formula; space group; system; theory; average volume per atom [A^3/atom]; lab value
rorisite (CaFCl); P4/nmm, #129; +1.5% biaxial strain in the (001) plane; r²SCAN; 17; unstrained CaFCl (P4/nmm): volume 17.23 Å³/atom (diffraction)